Computed values

Crystal  Symmetry  Method  Result  lab value
Ti2NbRu3  P4/mmm  DFT (r2SCAN)  N(EF) 0.48 per eV per atom  -
BaCu4Zn9  I4/mcm  DFT (r2SCAN)  plasma frequency 4.15 eV; root-mean-square Fermi velocity 4.96 ×10⁵ m/s; electrical resistivity times electron MFP 15.5 ×10⁻¹⁶ Ω m²; smallest intraband plasma frequency 3.91 eV; largest principal value of ωp 4.26 eV; ρ × λ (best axis) 15.2 ×10⁻¹⁶ Ω m²  -
La2Pt8Si  Amm2  DFT (r2SCAN)  Bader volume averaged over La sites 19.8 Å³; Bader volume averaged over Pt sites 19.8 Å³; Bader volume averaged over Si sites 8.3 Å³  -
W3MoTe2Se4S2  P3m1  r2SCAN+rVV10  imaginary part of the dielectric constant due to interband transitions at 3 eV 14; imaginary part of the dielectric constant due to interband transitions at 5 eV 14  -
Sc2MgAl  P4/mmm  DFT (r2SCAN)  volume-normalized absorption cross section of a small nanosphere in water (400–700 nm) 23 μm²/μm³; volume-normalized absorption cross section of a small nanosphere in water (700–1350 nm) 5.0 μm²/μm³  -
Sc2Pt2Ag  P4/mbm  DFT (r2SCAN)  average volume per atom 18.5 Å³/atom  -
Ac3Pt4Si2  C2/m  DFT (r2SCAN)  N(EF) 0.55 per eV per atom  -
Dy5Au2Sb  I4/mcm  DFT (r2SCAN)  main component Vzz of the EFG tensor at Sb -5.85 ×10²¹ V/m²; asymmetry parameter of the electric field gradient at Sb 0.00; Sb quadrupolar coupling constant CQ (absolute value) 76.8 MHz; highest nuclear quadrupole resonance frequency of antimony 23.0 MHz  -
Sr3Cu2P4  C2/m  DFT (r2SCAN)  imaginary part of the dielectric constant due to interband transitions at 3 eV 11; imaginary part of the dielectric constant due to interband transitions at 5 eV 6.4  -
NaLiAg2I4  I-4  r2SCAN+rVV10  energy above the hull (EAH) 50 meV/atom; cohesion energy 2.66 eV/atom; mass density 4.37 g cm⁻³; E_form (SOC) -0.779 eV/atom  -
Ba2CuO2F  R-3m  DFT (r2SCAN)  electron effective mass m* 1.10 mₑ  -
C10H12N2O10Zn2  P21/c  r2SCAN+rVV10  energy above the hull (EAH) 145 meV/atom; cohesion energy 4.80 eV/atom; mass density 2.17 g cm⁻³  -
Co3MnS4  P-43m  hybrid DFT (HSE06)  calculated direct gap Eg^dir 2.36 eV  -
yttrium orthoferrite (YFeO3)  P63/mmc  r2SCAN+U  4d-projected electron count per Y site in the occupied bands 1.2; occupied Y 4d band centre relative to the VBM -3.13 eV; 3d-projected electron count per Fe site in the occupied bands 5.7; occupied Fe 3d band centre relative to the VBM -5.84 eV; 2p-projected electron count per O site in the occupied bands 5.1; occupied O 2p band centre relative to the VBM -2.59 eV  -
YRuPtGe2  I-4m2  DFT (r2SCAN)  yttrium 4d density of states at the Fermi energy per eV per yttrium atom 0.59; ruthenium 4d density of states at the Fermi energy per eV per ruthenium atom 0.59; platinum 5d density of states at the Fermi energy per eV per platinum atom 0.19; germanium 4s density of states at the Fermi energy per eV per germanium atom 0.025; germanium 4p density of states at the Fermi energy per eV per germanium atom 0.19  -
Hf2Ta2C3  C2/m  DFT (r2SCAN)  Ta quadrupolar coupling constant CQ (absolute value) 829 MHz; highest nuclear quadrupole resonance frequency of tantalum 177 MHz  -
Ag2MnF6  C2/m  r2SCAN+U shifted to the HSE06 gap  static refractive index n(0) 1.89; high-frequency relative permittivity 3.58; n(589 nm) 2.02; long-wavelength birefringence 0.071; Δn at 589 nm 0.140; Abbe number (νd) 6.8  -
VPd5P  P4/mmm  DFT (r2SCAN)  3d-projected electron count per V site in the occupied bands 3.6; occupied V 3d band center relative to the Fermi level -1.80 eV; 4d-projected electron count per Pd site in the occupied bands 9.2; occupied Pd 4d band center relative to the Fermi level -3.54 eV; 3p-projected electron count per P site in the occupied bands 3.5; occupied P 3p band center relative to the Fermi level -5.57 eV  -
Hg2SnS  P21/m  r2SCAN+rVV10  Bader volume averaged over Hg sites 26.4 Å³; Bader volume averaged over Sn sites 22.7 Å³; Bader volume averaged over S sites 26.5 Å³  -
C9H9BrCuN5  P-1  r2SCAN+rVV10  elastic constant C44 30.5 GPa; elastic constant C55 9.6 GPa; elastic constant C66 5.1 GPa; elastic constant C14 -7.2 GPa; elastic constant C15 0.2 GPa; elastic constant C16 1.6 GPa  -
Mg2Ir3Al9  Cmcm  DFT (r2SCAN)  plasma frequency 3.51 eV; root-mean-square Fermi velocity 4.90 ×10⁵ m/s; electrical resistivity times electron MFP 21.4 ×10⁻¹⁶ Ω m²; smallest intraband plasma frequency 2.82 eV; largest principal value of ωp 3.94 eV; ρ × λ (best axis) 18.7 ×10⁻¹⁶ Ω m²  -
ordered Ba0.75Sr0.25Mg2  P3m1  DFT (r2SCAN)  Bader volume averaged over Ba sites 34.1 Å³; Bader volume averaged over Sr sites 25.5 Å³; Bader volume averaged over Mg sites 34.0 Å³  -
LiBiCu2O4  P4/nmm  r2SCAN+U  main component Vzz of the EFG tensor at Li -0.112 ×10²¹ V/m²; asymmetry parameter of the electric field gradient at Li 0.28; Li quadrupolar coupling constant CQ (absolute value) 0.109 MHz; highest nuclear quadrupole resonance frequency of lithium 0.055 MHz; main component Vzz of the EFG tensor at Bi -50.3 ×10²¹ V/m²; asymmetry parameter of the electric field gradient at Bi 0.10  -
Ba3Co2Sn7  Cmmm  DFT (r2SCAN)  Bader volume averaged over Ba sites 26.7 Å³; Bader volume averaged over Co sites 18.0 Å³; Bader volume averaged over Sn sites 31.3 Å³  -
C11H4F3NS  P-1  r2SCAN+rVV10  average volume per atom 11.1 Å³/atom  volume = 11.55 Å³/atom (150 K, diffraction)
Th3Am2O9  I-4m2  DFT (r2SCAN)  in-plane (ab) electron effective mass 14 mₑ  -
La3Ni2Si3  Cmcm  DFT (r2SCAN)  formation energy per atom -0.74 eV/atom  -
Ba6Se3SCl2  C2/m  r2SCAN+rVV10  imaginary part of the dielectric constant due to interband transitions at 3 eV 0.13; imaginary part of the dielectric constant due to interband transitions at 5 eV 3.4  -
ScRh2IrB  P4/mmm  DFT (r2SCAN)  2p-projected electron count per B site in the occupied bands 2.5; occupied B 2p band center relative to the Fermi level -5.04 eV  -
BiSnO2F  P21/m  r2SCAN shifted to the HSE06 gap with spin–orbit coupling  refractive index at 589 nm at 9° to the c axis 2.38; real part of the refractive index for E ∥ b at 589 nm 2.45; index of refraction at 589 nm approximately perpendicular to the bc-plane 2.53  -
CaMg2Sn2  P4/nmm  DFT (r2SCAN)  calcium 3d density of states at the Fermi energy per eV per calcium atom 0.10; tin 5s density of states at the Fermi energy per eV per tin atom 0.019; tin 5p density of states at the Fermi energy per eV per tin atom 0.23  -
La3RuIn3Ge2  P-62m  DFT (r2SCAN)  modulus of elasticity in shear 44.4 GPa; modulus of elasticity in tension 111 GPa; ν 0.25; mass density 7.53 g cm⁻³; inverse volume compressibility 72.9 GPa; elastic anisotropy index Aᵁ 0.35  -